Relaxed structures from a DFT study of Bi on P's site in AlP (F-43m)

They can include metastable forms and reference structures, such as a clean host or a free molecule. Learned potentials proposed many of the starting structures, and made any amorphous part.

A periodic cell (Al27BiP26), relaxed in r2SCAN:
54
Lattice="-8.2175 0 8.2175 0 8.2175 8.2175 -8.2175 8.2175 0" pbc="T T T"
Al -5.473 2.744 2.743
Al -0.13 2.875 2.87
Al -5.338 8.082 2.877
P -4.104 4.115 4.11
P -6.855 6.821 4.14
P -9.616 9.579 4.14
Al -10.955 5.479 5.479
Al -5.479 5.477 5.479
Al -8.211 8.221 5.487
Al -10.954 10.956 5.478
Al -5.477 10.953 5.485
P -6.862 4.142 6.816
P -4.103 6.848 6.842
P -9.584 6.85 6.847
P -12.292 9.58 6.814
P -9.587 12.333 6.845
P -6.844 9.59 6.854
Al -5.344 2.876 8.083
Al -0.135 8.085 8.078
Al -8.211 5.488 8.221
Al -10.945 8.22 8.22
Al -5.47 8.213 8.213
Al -8.219 10.961 8.213
Al -2.745 10.952 8.22
Al -10.954 13.696 8.219
Al -5.477 13.689 8.22
P -9.615 4.143 9.571
P -12.293 6.821 9.577
P -6.844 6.857 9.588
Bi -15.062 9.585 9.586
P -9.579 9.59 9.585
P -4.113 9.59 9.588
P -6.846 12.325 9.585
P -12.291 12.36 9.6
P -9.616 15.037 9.595
Al -10.954 5.478 10.954
Al -5.478 5.486 10.954
Al -8.22 8.213 10.96
Al -2.744 8.22 10.953
Al -10.946 10.952 10.955
Al -8.212 13.689 10.954
P -9.588 6.848 12.329
P -6.845 9.588 12.319
P -9.586 12.331 12.326
P -12.323 15.068 12.325
P -12.294 9.601 12.356
P -15.049 12.359 12.357
Al -10.953 8.22 13.695
Al -5.478 8.22 13.687
Al -8.212 10.953 13.685
Al -16.429 13.696 13.695
P -9.614 9.604 15.033
P -15.053 15.038 15.034
P -12.323 12.329 15.065

A periodic cell (Al27BiP26, charge +2), relaxed in r2SCAN:
54
Lattice="-8.2175 0 8.2175 0 8.2175 8.2175 -8.2175 8.2175 0" pbc="T T T"
Al -2.741 5.47 2.749
Al -5.281 8.041 2.943
P -4.112 4.083 4.102
P -6.862 6.796 4.143
P -9.551 9.562 4.077
Al -2.737 2.76 5.477
Al -10.953 5.493 5.478
Al -5.465 5.469 5.476
Al -0.009 5.469 5.478
Al -8.179 8.226 5.497
Al -2.737 8.197 5.476
Al -5.46 10.942 5.506
P -6.909 4.155 6.808
P -4.106 6.829 6.846
P -9.601 6.889 6.832
P -12.356 9.563 6.88
P -6.831 9.588 6.857
P -9.579 12.298 6.851
Al -0.195 8.047 8.013
Al -5.346 3.027 8.081
Al -8.223 5.549 8.208
Al -2.734 5.468 8.202
Al -5.468 8.21 8.212
Al -8.206 10.94 8.226
Al -2.763 10.944 8.202
Al -5.484 13.669 8.226
Al -10.938 8.228 8.253
P -9.62 4.153 9.524
P -12.293 6.8 9.57
P -6.845 6.867 9.587
Bi -15.061 9.46 9.586
P -9.575 9.589 9.6
P -4.114 9.59 9.573
P -6.845 12.311 9.586
P -12.287 12.369 9.649
P -9.617 15.013 9.601
Al -2.751 8.228 10.92
Al -5.484 10.94 10.948
Al -8.205 13.669 10.948
Al -5.462 5.552 10.967
Al -8.221 8.211 10.962
Al -10.928 10.941 10.972
Al -8.351 3.028 11.097
P -9.585 6.828 12.324
P -6.859 9.589 12.317
P -9.592 12.34 12.329
P -12.304 15.108 12.343
P -12.28 9.598 12.371
P -14.997 12.371 12.363
Al -5.51 8.227 13.679
Al -8.229 10.945 13.666
P -9.631 9.602 15.015
P -15.047 15.012 15.029
P -12.318 12.34 15.059

A periodic cell (Al27BiP26, charge +2, atomic moments summing to 1.2 μB), relaxed in r2SCAN with forces of up to 0.15 eV/Å left:
54
Lattice="-8.2175 0 8.2175 0 8.2175 8.2175 -8.2175 8.2175 0" pbc="T T T"
Al -2.738 5.473 2.751
Al -0.206 2.957 2.926
Al -5.254 8.057 2.966
P -4.111 4.101 4.104
P -6.858 6.821 4.137
P -9.606 9.545 4.133
Al -2.736 2.762 5.478
Al -10.954 5.487 5.478
Al -5.466 5.473 5.478
Al -0.01 5.473 5.477
Al -8.191 8.217 5.512
Al -2.736 8.194 5.478
Al -5.469 10.946 5.518
P -6.891 4.138 6.813
P -9.59 6.857 6.843
P -12.3 9.546 6.824
P -4.11 6.842 6.853
P -6.839 9.588 6.862
P -9.574 12.318 6.856
Al -5.29 2.957 8.005
Al -0.227 8.071 7.981
Al -8.211 5.518 8.22
Al -2.734 5.473 8.201
Al -10.922 8.218 8.241
Al -5.475 8.214 8.219
Al -8.205 10.948 8.226
Al -2.779 10.954 8.212
Al -5.485 13.678 8.235
P -9.618 4.138 9.539
P -12.298 6.823 9.573
P -6.845 6.859 9.586
Bi -15.048 9.507 9.601
P -9.57 9.589 9.591
P -4.119 9.591 9.582
P -12.298 12.343 9.629
P -6.845 12.32 9.587
P -9.601 15.047 9.607
Al -2.772 8.222 10.937
Al -8.195 13.678 10.949
Al -5.482 5.514 10.95
Al -8.212 8.214 10.955
Al -10.914 10.945 10.963
Al -5.482 10.951 10.951
P -9.578 6.842 12.321
P -6.851 9.591 12.312
P -9.586 12.35 12.321
P -12.321 15.069 12.327
P -12.268 9.624 12.382
P -15.021 12.343 12.351
Al -5.495 8.221 13.658
Al -8.219 10.955 13.652
P -9.643 9.635 15.005
P -15.043 15.046 15.046
P -12.328 12.35 15.064

A periodic cell (Al27BiP26, charge +1, atomic moments summing to 0.6 μB), relaxed in r2SCAN with forces of up to 0.13 eV/Å left:
54
Lattice="-8.2175 0 8.2175 0 8.2175 8.2175 -8.2175 8.2175 0" pbc="T T T"
Al -2.738 5.479 2.742
Al -0.133 2.962 2.876
Al -5.308 8.065 2.916
P -4.109 4.106 4.106
P -6.861 6.816 4.142
P -9.587 9.575 4.113
Al -2.738 2.758 5.48
Al -10.957 5.489 5.481
Al -5.474 5.48 5.478
Al -0.003 5.48 5.481
Al -8.196 8.226 5.497
Al -2.736 8.212 5.479
Al -5.469 10.951 5.499
P -6.889 4.155 6.811
P -4.107 6.844 6.845
P -9.596 6.874 6.843
P -12.325 9.578 6.848
P -6.839 9.593 6.858
P -9.583 12.322 6.852
Al -0.171 8.069 8.044
Al -5.347 2.966 8.082
Al -8.218 5.525 8.217
Al -2.737 5.481 8.213
Al -10.943 8.229 8.24
Al -5.469 8.217 8.215
Al -8.211 10.955 8.222
Al -2.757 10.951 8.211
Al -5.482 13.686 8.225
P -9.619 4.152 9.546
P -12.295 6.818 9.576
P -6.846 6.87 9.59
Bi -15.064 9.527 9.593
P -9.579 9.596 9.594
P -4.115 9.596 9.584
P -6.846 12.325 9.587
P -12.29 12.37 9.627
P -9.616 15.031 9.601
Al -2.751 8.227 10.937
Al -5.472 5.525 10.961
Al -8.221 8.221 10.962
Al -10.938 10.951 10.966
Al -5.481 10.956 10.956
Al -8.209 13.684 10.952
P -9.586 6.844 12.326
P -6.851 9.595 12.321
P -9.591 12.342 12.328
P -12.315 15.092 12.336
P -12.287 9.604 12.367
P -15.024 12.371 12.363
Al -5.496 8.227 13.683
Al -8.224 10.953 13.676
P -9.625 9.609 15.026
P -15.052 15.033 15.034
P -12.324 12.34 15.066

A periodic cell (Al64BiP63), relaxed in r2SCAN:
128
Lattice="-10.9567 0 10.9567 0 10.9567 10.9567 -10.9567 10.9567 0" pbc="T T T"
Al -5.48 2.743 2.743
Al -8.215 5.477 2.742
Al -2.76 5.499 2.739
Al -5.458 8.197 2.739
Al -0.142 2.881 2.88
Al -8.075 10.815 2.882
P -4.109 4.113 4.112
P -6.845 6.849 4.112
P -9.593 9.544 4.153
P -12.37 12.323 4.153
Al -5.477 0 5.479
Al -8.215 2.743 5.477
Al -2.76 2.739 5.5
Al -10.957 5.48 5.48
Al -5.48 5.478 5.478
Al 0.001 5.499 5.499
Al -13.697 8.217 5.479
Al -8.218 8.197 5.499
Al -2.739 8.219 5.479
Al -10.955 10.959 5.49
Al -5.458 10.958 5.499
Al -8.221 13.692 5.49
P -6.845 4.113 6.848
P -9.59 6.849 6.848
P -4.11 6.848 6.848
P -6.845 9.585 6.848
P -15.066 12.324 6.848
P -12.33 15.07 6.848
P -12.328 9.586 6.852
P -9.588 12.326 6.857
Al -5.458 2.739 8.197
Al -13.697 5.479 8.217
Al -8.219 5.499 8.197
Al -2.738 5.479 8.219
Al -16.435 8.217 8.217
Al -10.956 8.216 8.217
Al -5.478 8.219 8.218
Al 0.001 8.196 8.197
Al -13.697 10.957 8.217
Al -8.214 10.953 8.219
Al -2.76 10.958 8.197
Al -10.96 13.699 8.219
Al -5.477 13.696 8.217
P -9.594 4.153 9.543
P -17.761 12.322 9.543
P -6.844 6.849 9.583
P -12.327 6.851 9.586
P -15.062 9.586 9.586
P -9.588 9.587 9.587
P -4.108 9.585 9.584
P -12.327 12.327 9.587
P -6.847 12.328 9.586
P -15.065 15.07 9.584
P -9.587 15.067 9.586
P -12.329 17.806 9.585
Al -8.076 2.881 10.815
Al -0.144 10.814 10.813
Al -16.434 5.48 10.957
Al -10.954 5.489 10.96
Al -5.458 5.499 10.957
Al -13.696 8.216 10.957
Al -8.214 8.219 10.953
Al -2.76 8.196 10.958
Al -16.424 10.959 10.958
Al -10.957 10.957 10.957
Al -5.481 10.953 10.954
Al -13.695 13.699 10.953
Al -8.217 13.696 10.957
Al -2.751 13.693 10.961
Al -10.96 16.433 10.953
Al -8.22 19.164 10.96
P -12.37 4.153 12.32
P -15.066 6.849 12.324
P -9.587 6.858 12.327
P -17.761 9.544 12.321
P -12.327 9.588 12.326
P -6.847 9.586 12.327
Bi -20.545 12.326 12.325
P -15.057 12.326 12.325
P -9.587 12.328 12.327
P -4.119 12.326 12.327
P -17.761 15.11 12.332
P -12.328 15.067 12.327
P -6.847 15.068 12.326
P -15.066 17.805 12.33
P -9.588 17.797 12.326
P -12.371 20.501 12.332
Al -8.22 5.489 13.693
Al -10.961 8.219 13.7
Al -13.695 10.953 13.7
Al -8.218 10.956 13.696
Al -2.75 10.96 13.694
Al -16.424 13.693 13.693
Al -10.957 13.696 13.696
Al -13.697 16.435 13.697
Al -16.434 19.173 13.696
Al -10.954 19.164 13.694
P -12.331 6.849 15.07
P -15.066 9.585 15.069
P -9.586 9.586 15.066
P -17.761 12.334 15.109
P -12.328 12.328 15.066
P -6.848 12.327 15.066
P -20.538 15.11 15.109
P -15.063 15.068 15.067
P -9.588 15.068 15.066
P -17.804 17.808 15.066
P -12.328 17.803 15.067
P -15.069 20.544 15.067
Al -10.96 10.953 16.433
Al -13.697 13.696 16.436
Al -16.435 16.435 16.436
Al -19.174 19.172 16.436
P -12.329 9.585 17.805
P -15.066 12.33 17.804
P -9.587 12.326 17.795
P -17.803 15.067 17.807
P -12.328 15.068 17.802
P -20.541 17.805 17.805
P -15.066 17.805 17.804
P -17.803 20.543 17.801
Al -8.219 10.96 19.164
Al -10.953 13.693 19.162
Al -19.173 16.435 19.173
P -12.37 12.335 20.5
P -15.068 15.068 20.543
P -17.803 17.803 20.542
P -20.538 20.501 20.5

A periodic cell (Al64BiP63, charge +2), relaxed in r2SCAN:
128
Lattice="-10.9567 0 10.9567 0 10.9567 10.9567 -10.9567 10.9567 0" pbc="T T T"
Al -5.452 8.187 2.758
Al -0.146 3.014 2.89
Al -8.029 10.791 2.935
P -4.111 4.104 4.098
P -6.844 6.831 4.113
P -12.308 12.315 4.09
P -9.588 9.529 4.158
Al -2.746 2.773 5.486
Al -5.476 5.473 5.481
Al -13.691 8.237 5.474
Al -8.2 8.186 5.508
Al -2.744 8.217 5.481
Al -5.448 10.95 5.51
Al -10.924 10.965 5.492
Al -8.203 13.695 5.505
P -6.859 4.105 6.846
P -4.109 6.836 6.847
P -12.325 9.611 6.84
P -15.066 12.32 6.848
P -12.316 15.062 6.85
P -9.604 6.854 6.853
P -6.842 9.582 6.853
P -9.576 12.333 6.857
Al -5.472 2.773 8.21
Al -13.702 5.498 8.212
Al -8.209 5.518 8.191
Al -2.743 5.473 8.214
Al -16.441 8.237 8.223
Al -10.958 8.245 8.217
Al -5.475 8.217 8.214
Al -0.019 8.187 8.189
Al -13.685 10.969 8.23
Al -8.205 10.958 8.221
Al -2.769 10.95 8.187
Al -10.947 13.697 8.228
Al -8.213 16.438 8.224
P -9.627 4.172 9.538
P -12.339 6.879 9.575
P -6.85 6.856 9.589
P -15.075 9.611 9.59
P -9.584 9.601 9.585
P -4.113 9.582 9.581
P -17.825 12.315 9.605
P -12.321 12.337 9.593
P -6.844 12.332 9.584
P -15.064 15.062 9.598
P -9.583 15.07 9.588
P -12.332 17.787 9.582
Al -8.074 3.014 10.808
Al -0.19 10.793 10.763
Al -5.452 5.517 10.947
Al -2.766 8.187 10.937
Al -5.481 10.958 10.945
Al -2.764 13.695 10.942
Al -10.963 5.544 10.95
Al -13.698 8.245 10.956
Al -8.214 8.242 10.953
Al -16.424 10.966 10.99
Al -10.954 10.965 10.96
Al -13.687 13.697 10.967
Al -8.217 13.696 10.955
Al -10.959 16.427 10.955
Al -5.484 16.438 10.954
Al -8.226 19.16 10.966
P -12.372 4.169 12.287
P -15.061 6.854 12.31
P -9.588 6.878 12.326
P -17.76 9.532 12.327
P -12.329 9.601 12.33
P -6.846 9.602 12.323
Bi -20.543 12.24 12.326
P -15.058 12.333 12.338
P -9.588 12.333 12.326
P -4.117 12.334 12.314
P -12.326 15.069 12.331
P -6.85 15.069 12.322
P -15.07 17.81 12.343
P -9.588 17.794 12.326
P -12.372 20.488 12.327
P -17.759 15.126 12.366
Al -13.723 5.517 13.705
Al -8.21 5.546 13.703
Al -10.96 8.242 13.699
Al -5.477 8.245 13.697
Al -13.693 10.959 13.708
Al -8.221 10.966 13.692
Al -2.751 10.966 13.663
Al -16.411 13.694 13.711
Al -10.959 13.697 13.697
Al -5.489 13.698 13.686
Al -13.69 16.438 13.7
Al -8.217 16.428 13.697
Al -10.948 19.16 13.689
P -12.325 6.856 15.063
P -15.062 9.582 15.071
P -9.59 9.602 15.067
P -17.748 12.338 15.124
P -12.33 12.332 15.069
P -6.854 12.337 15.06
P -20.503 15.128 15.114
P -15.065 15.08 15.072
P -9.593 15.069 15.063
P -17.791 17.837 15.079
P -12.327 17.814 15.066
P -15.057 20.568 15.063
Al -8.217 8.245 16.436
Al -10.969 10.958 16.432
Al -5.49 10.969 16.423
Al -13.695 13.706 16.433
Al -8.228 13.698 16.425
Al -10.96 16.438 16.43
Al -16.43 16.453 16.441
Al -10.966 5.518 16.462
P -12.333 9.582 17.799
P -15.065 12.341 17.805
P -9.599 12.334 17.796
P -17.798 15.08 17.807
P -12.334 15.081 17.803
P -20.527 17.81 17.8
P -15.066 17.833 17.804
P -17.807 20.568 17.812
Al -10.971 13.696 19.148
Al -8.25 10.966 19.161
Al -16.436 13.706 19.176
P -12.383 12.339 20.487
P -15.067 15.081 20.537
P -17.804 17.814 20.544
P -20.543 20.486 20.495

A periodic cell (Al64BiP63, charge +1, atomic moments summing to 0.6 μB), relaxed in r2SCAN:
128
Lattice="-10.9567 0 10.9567 0 10.9567 10.9567 -10.9567 10.9567 0" pbc="T T T"
Al -2.766 5.509 2.742
Al -5.452 8.184 2.75
Al -0.145 2.97 2.888
Al -8.04 10.79 2.922
P -4.107 4.107 4.103
P -6.844 6.837 4.114
P -12.328 12.311 4.111
P -9.591 9.532 4.158
Al -2.749 2.753 5.488
Al -5.477 5.47 5.48
Al -0.003 5.51 5.506
Al -13.695 8.224 5.478
Al -8.208 8.183 5.506
Al -2.741 8.212 5.48
Al -5.448 10.948 5.51
Al -10.936 10.956 5.497
Al -8.208 13.691 5.506
P -6.854 4.107 6.85
P -9.598 6.848 6.849
P -4.109 6.837 6.848
P -12.328 9.597 6.847
P -6.843 9.579 6.849
P -15.066 12.32 6.848
P -12.322 15.063 6.846
P -9.581 12.328 6.86
Al -5.47 2.753 8.207
Al -13.7 5.488 8.214
Al -8.216 5.51 8.19
Al -16.437 8.224 8.219
Al -10.955 8.228 8.214
Al -5.477 8.212 8.216
Al -0.01 8.184 8.19
Al -2.77 10.949 8.187
Al -13.69 10.96 8.225
Al -8.208 10.951 8.222
Al -10.954 13.697 8.225
Al -13.698 16.426 8.216
Al -8.216 16.435 8.221
P -9.618 4.164 9.539
P -6.847 6.846 9.586
P -12.336 6.87 9.578
P -15.068 9.596 9.587
P -9.587 9.592 9.586
P -4.11 9.58 9.582
P -17.803 12.312 9.584
P -12.325 12.329 9.59
P -6.846 12.329 9.585
P -15.069 15.063 9.593
P -9.584 15.067 9.587
P -12.331 17.793 9.582
Al -8.073 2.97 10.808
Al -0.175 10.791 10.776
Al -2.766 8.185 10.946
Al -5.482 10.952 10.947
Al -2.764 13.69 10.947
Al -10.962 5.526 10.952
Al -5.452 5.509 10.954
Al -13.7 8.228 10.959
Al -8.212 8.229 10.951
Al -16.419 10.956 10.978
Al -10.955 10.959 10.959
Al -13.689 13.697 10.96
Al -8.217 13.694 10.956
Al -10.96 16.426 10.954
Al -5.481 16.435 10.956
Al -8.223 19.154 10.962
P -12.372 4.163 12.297
P -15.065 6.849 12.317
P -9.588 6.87 12.326
P -17.759 9.534 12.324
P -12.329 9.592 12.327
P -6.847 9.592 12.326
Bi -20.543 12.265 12.327
P -15.056 12.328 12.333
P -9.587 12.33 12.326
P -4.12 12.328 12.32
P -12.327 15.067 12.33
P -6.848 15.067 12.323
P -15.066 17.805 12.337
P -9.588 17.792 12.325
P -12.373 20.491 12.329
P -17.76 15.119 12.357
Al -8.213 5.527 13.701
Al -10.963 8.229 13.702
Al -5.475 8.229 13.694
Al -13.693 10.952 13.706
Al -8.22 10.96 13.694
Al -2.757 10.957 13.674
Al -16.41 13.691 13.706
Al -10.957 13.694 13.696
Al -5.486 13.697 13.693
Al -13.693 16.435 13.698
Al -8.216 16.428 13.698
Al -10.952 19.154 13.691
P -12.328 6.846 15.067
P -15.066 9.579 15.07
P -9.588 9.592 15.067
P -17.75 12.335 15.122
P -12.329 12.33 15.068
P -6.85 12.329 15.063
P -20.514 15.121 15.114
P -15.062 15.075 15.072
P -9.591 15.067 15.065
P -17.795 17.828 15.075
P -12.33 17.807 15.069
P -15.063 20.554 15.066
Al -8.22 8.229 16.439
Al -10.967 10.952 16.431
Al -5.484 10.959 16.429
Al -13.698 13.696 16.436
Al -8.221 13.698 16.427
Al -16.433 16.444 16.439
Al -10.959 16.436 16.433
P -12.331 9.58 17.803
P -15.066 12.333 17.805
P -9.594 12.329 17.792
P -17.798 15.075 17.81
P -12.334 15.075 17.8
P -20.533 17.805 17.804
P -15.067 17.817 17.805
P -17.804 20.553 17.807
Al -10.967 13.691 19.148
Al -8.24 10.957 19.155
Al -16.434 13.696 19.174
P -12.381 12.334 20.489
P -15.069 15.074 20.538
P -17.801 17.806 20.541
P -20.54 20.488 20.494

A periodic cell (Al27BiP26, charge +2), relaxed in HSE06 with forces of up to 0.12 eV/Å left:
54
Lattice="-8.2175 0 8.2175 0 8.2175 8.2175 -8.2175 8.2175 0" pbc="T T T"
Al -2.741 5.473 2.754
Al -5.271 8.028 2.954
P -4.115 4.085 4.099
P -6.862 6.795 4.141
P -9.539 9.555 4.066
Al -2.738 2.772 5.477
Al -10.953 5.491 5.478
Al -5.461 5.472 5.474
Al -0.013 5.473 5.48
Al -8.173 8.217 5.503
Al -2.737 8.195 5.478
Al -5.457 10.942 5.51
P -6.91 4.16 6.803
P -4.107 6.832 6.848
P -9.601 6.886 6.832
P -12.367 9.556 6.891
P -6.832 9.591 6.856
P -9.577 12.3 6.854
Al -0.202 8.033 8.004
Al -5.337 3.058 8.07
Al -2.731 5.473 8.2
Al -8.222 5.55 8.209
Al -5.468 8.213 8.212
Al -8.205 10.939 8.228
Al -2.766 10.942 8.199
Al -5.484 13.664 8.225
Al -10.932 8.219 8.259
P -9.625 4.157 9.523
P -12.296 6.8 9.571
P -6.844 6.87 9.586
Bi -15.059 9.413 9.585
P -9.577 9.591 9.599
P -4.113 9.591 9.573
P -6.846 12.312 9.586
P -12.285 12.374 9.649
P -9.615 15.016 9.601
Al -2.757 8.22 10.916
Al -5.485 10.939 10.945
Al -8.206 13.663 10.948
Al -5.466 5.552 10.965
Al -8.22 8.212 10.961
Al -10.924 10.943 10.973
Al -8.359 3.058 11.104
P -9.584 6.833 12.323
P -6.858 9.591 12.317
P -9.591 12.342 12.331
P -12.306 15.105 12.342
P -12.278 9.599 12.371
P -14.998 12.375 12.368
Al -5.515 8.22 13.672
Al -8.232 10.943 13.664
P -9.631 9.6 15.017
P -15.047 15.012 15.03
P -12.317 12.342 15.06

A periodic cell (Al27BiP26), relaxed in HSE06 with forces of up to 0.17 eV/Å left:
54
Lattice="-8.2175 0 8.2175 0 8.2175 8.2175 -8.2175 8.2175 0" pbc="T T T"
Al -2.74 2.737 0.001
Al -2.741 0.002 2.737
Al -5.473 2.739 2.739
Al -0.115 2.86 2.857
Al -5.351 8.096 2.863
P -4.106 4.113 4.109
P -6.85 6.825 4.134
P -9.612 9.586 4.137
Al -8.213 2.736 5.476
Al -10.952 5.477 5.478
Al -5.478 5.48 5.477
Al -8.211 8.22 5.482
Al -10.954 10.953 5.477
Al -5.478 10.953 5.482
P -6.85 4.14 6.819
P -9.584 6.853 6.849
P -4.106 6.85 6.848
P -12.296 9.586 6.817
P -6.846 9.59 6.849
P -9.585 12.33 6.845
Al -5.358 2.859 8.098
Al -0.12 8.098 8.092
Al -8.213 5.481 8.219
Al -10.95 8.221 8.221
Al -5.475 8.217 8.217
Al -8.216 10.959 8.216
Al -10.953 13.696 8.22
Al -5.48 13.692 8.221
P -9.613 4.14 9.58
P -12.297 6.823 9.582
P -6.846 6.851 9.585
Bi -15.062 9.586 9.588
P -9.582 9.59 9.587
P -4.106 9.59 9.585
P -6.846 12.327 9.588
P -12.297 12.358 9.592
P -9.613 15.043 9.59
Al -10.955 5.479 10.954
Al -5.478 5.483 10.954
Al -8.214 8.216 10.957
Al -10.95 10.954 10.952
Al -8.212 13.693 10.952
P -9.584 6.85 12.325
P -6.846 9.593 12.324
P -9.582 12.327 12.323
P -12.324 15.069 12.326
P -12.296 9.597 12.352
P -15.056 12.357 12.354
Al -10.955 8.218 13.695
Al -5.479 8.221 13.69
Al -16.429 13.696 13.696
P -9.614 9.595 15.037
P -15.058 15.042 15.036
P -12.325 12.33 15.065

A periodic cell (Al27BiP26, charge +1, net moment 1 μB), relaxed in HSE06:
54
Lattice="-8.2175 0 8.2175 0 8.2175 8.2175 -8.2175 8.2175 0" pbc="T T T"
Al -2.735 5.471 2.745
Al -0.13 2.966 2.876
Al -5.3 8.049 2.918
P -4.108 4.099 4.106
P -6.854 6.807 4.143
P -9.58 9.572 4.107
Al -2.735 2.754 5.478
Al -10.953 5.488 5.478
Al -5.47 5.471 5.479
Al -8.19 8.219 5.495
Al -2.735 8.202 5.479
Al -5.465 10.948 5.497
Al -8.22 13.688 5.479
P -6.883 4.15 6.814
P -4.106 6.838 6.847
P -9.592 6.872 6.841
P -12.326 9.571 6.851
P -6.835 9.591 6.854
P -9.581 12.315 6.851
Al -0.17 8.052 8.039
Al -5.342 2.965 8.079
Al -8.217 5.52 8.216
Al -10.939 8.219 8.242
Al -5.468 8.213 8.213
Al -8.21 10.947 8.222
Al -2.751 10.948 8.208
Al -10.954 13.688 8.211
Al -5.48 13.676 8.223
P -9.616 4.15 9.551
P -12.291 6.808 9.58
P -6.844 6.865 9.588
Bi -15.063 9.506 9.59
P -9.579 9.592 9.595
P -4.109 9.592 9.579
P -6.844 12.318 9.587
P -12.292 12.365 9.623
P -9.617 15.025 9.595
Al -2.749 8.22 10.933
Al -5.472 5.519 10.96
Al -8.219 8.214 10.963
Al -10.937 10.947 10.967
Al -5.477 10.949 10.953
Al -8.208 13.676 10.95
P -9.584 6.838 12.326
P -6.851 9.592 12.32
P -9.587 12.337 12.328
P -12.315 15.09 12.332
P -12.285 9.595 12.366
P -15.025 12.368 12.361
Al -5.498 8.219 13.68
Al -8.223 10.948 13.677
P -9.622 9.597 15.026
P -15.053 15.024 15.031
P -12.318 12.337 15.062

A periodic cell (Al27BiP26, charge +2, net moment 2 μB), relaxed in HSE06:
54
Lattice="-8.2175 0 8.2175 0 8.2175 8.2175 -8.2175 8.2175 0" pbc="T T T"
Al -2.739 5.476 2.753
Al -0.226 2.976 2.946
Al -5.239 8.043 2.983
P -4.107 4.104 4.106
P -6.857 6.823 4.14
P -9.603 9.541 4.13
Al -2.736 2.763 5.478
Al -10.954 5.483 5.478
Al -5.462 5.475 5.476
Al -0.014 5.475 5.481
Al -8.191 8.213 5.517
Al -2.736 8.194 5.477
Al -5.468 10.945 5.521
P -6.89 4.141 6.809
P -9.589 6.853 6.843
P -12.302 9.542 6.827
P -4.107 6.843 6.851
P -6.84 9.59 6.862
P -9.578 12.318 6.853
Al -5.274 2.976 7.983
Al -0.244 8.059 7.964
Al -8.211 5.516 8.22
Al -2.732 5.476 8.197
Al -10.916 8.214 8.241
Al -5.474 8.213 8.217
Al -8.207 10.95 8.225
Al -2.783 10.954 8.211
Al -5.485 13.679 8.236
P -9.62 4.139 9.541
P -12.296 6.826 9.575
P -6.846 6.86 9.585
Bi -15.037 9.482 9.609
P -9.571 9.59 9.591
P -4.12 9.591 9.581
P -12.299 12.342 9.626
P -6.844 12.319 9.588
P -9.601 15.053 9.608
Al -5.483 5.513 10.949
Al -2.778 8.219 10.939
Al -8.194 13.678 10.949
Al -8.215 8.213 10.957
Al -10.911 10.945 10.964
Al -5.477 10.953 10.953
P -9.58 6.842 12.324
P -6.85 9.592 12.31
P -9.583 12.352 12.319
P -12.323 15.066 12.326
P -12.266 9.625 12.384
P -15.023 12.344 12.352
Al -8.22 10.953 13.648
Al -5.493 8.219 13.653
P -9.647 9.636 15.002
P -15.042 15.05 15.044
P -12.331 12.352 15.065

A periodic cell (Al27BiP26, charge +2), relaxed in DD-RSH-CAM with forces of up to 0.10 eV/Å left:
54
Lattice="-8.2175 0 8.2175 0 8.2175 8.2175 -8.2175 8.2175 0" pbc="T T T"
Al -2.741 5.473 2.754
Al -5.27 8.027 2.955
P -4.115 4.085 4.098
P -6.863 6.795 4.141
P -9.54 9.553 4.067
Al -2.738 2.773 5.477
Al -10.953 5.491 5.478
Al -5.462 5.472 5.474
Al -0.013 5.473 5.48
Al -8.173 8.217 5.503
Al -2.737 8.195 5.478
Al -5.457 10.941 5.509
P -6.91 4.161 6.803
P -4.107 6.832 6.848
P -9.601 6.886 6.832
P -12.365 9.555 6.89
P -6.832 9.591 6.856
P -9.577 12.301 6.854
Al -0.204 8.032 8.002
Al -5.335 3.059 8.067
Al -2.731 5.473 8.2
Al -8.222 5.55 8.209
Al -5.468 8.212 8.211
Al -8.205 10.939 8.228
Al -2.765 10.942 8.199
Al -5.484 13.664 8.226
Al -10.932 8.219 8.259
P -9.625 4.158 9.522
P -12.295 6.799 9.571
P -6.844 6.87 9.586
Bi -15.059 9.416 9.585
P -9.577 9.591 9.6
P -4.113 9.591 9.573
P -6.846 12.312 9.586
P -12.284 12.375 9.649
P -9.615 15.015 9.602
Al -2.757 8.221 10.916
Al -5.485 10.939 10.945
Al -8.206 13.663 10.947
Al -5.466 5.552 10.965
Al -8.22 8.212 10.961
Al -10.925 10.942 10.973
Al -8.362 3.059 11.106
P -9.584 6.834 12.324
P -6.858 9.592 12.316
P -9.591 12.342 12.331
P -12.306 15.106 12.342
P -12.278 9.599 12.371
P -14.998 12.375 12.368
Al -5.515 8.22 13.672
Al -8.232 10.943 13.665
P -9.631 9.6 15.017
P -15.046 15.012 15.029
P -12.317 12.342 15.059

A periodic cell (Al27BiP26), relaxed in DD-RSH-CAM with forces of up to 0.14 eV/Å left:
54
Lattice="-8.2175 0 8.2175 0 8.2175 8.2175 -8.2175 8.2175 0" pbc="T T T"
Al -2.74 2.737 0.001
Al -5.473 2.739 2.739
Al -0.119 2.864 2.861
Al -5.347 8.093 2.867
P -4.106 4.113 4.109
P -6.85 6.824 4.135
P -9.613 9.585 4.138
Al -8.213 2.735 5.476
Al -10.952 5.477 5.478
Al -5.478 5.48 5.477
Al -8.211 8.219 5.482
Al -10.954 10.953 5.477
Al -5.478 10.952 5.483
P -6.851 4.141 6.818
P -9.584 6.853 6.849
P -4.106 6.85 6.848
P -12.295 9.585 6.816
P -6.846 9.59 6.85
P -9.585 12.33 6.845
Al -5.354 2.863 8.094
Al -0.123 8.094 8.089
Al -8.213 5.481 8.219
Al -10.95 8.221 8.221
Al -5.475 8.216 8.217
Al -8.216 10.958 8.216
Al -10.953 13.695 8.22
Al -5.48 13.691 8.221
P -9.614 4.141 9.58
P -12.296 6.823 9.582
P -6.846 6.851 9.585
Bi -15.062 9.587 9.588
P -9.582 9.59 9.587
P -4.106 9.59 9.585
P -6.846 12.327 9.588
P -12.296 12.359 9.592
P -9.614 15.042 9.59
Al -10.955 5.478 10.954
Al -5.478 5.483 10.954
Al -8.214 8.216 10.957
Al -2.741 8.22 10.954
Al -10.95 10.954 10.952
Al -8.212 13.693 10.952
P -9.584 6.851 12.325
P -6.846 9.593 12.323
P -9.582 12.327 12.323
P -12.324 15.069 12.326
P -12.295 9.597 12.353
P -15.055 12.358 12.354
Al -10.955 8.218 13.695
Al -5.479 8.221 13.689
Al -16.429 13.696 13.696
P -9.614 9.595 15.036
P -15.058 15.041 15.035
P -12.325 12.33 15.065
